CoNi2Pt3V3 (Imm2, #44)
functional: PBEsol+DMFT
computed band-gap energy: 0.00 eV

O3Sb2 (P63mc, #186), at p = 8 GPa
functional: HSE
computed band-gap energy: 1.44 eV
expt.: O3Sb2 (Fd-3m) at ambient pressure: optical gap 4.0 eV (roughly, for indirect transitions, at an unstated temperature, by optical measurements)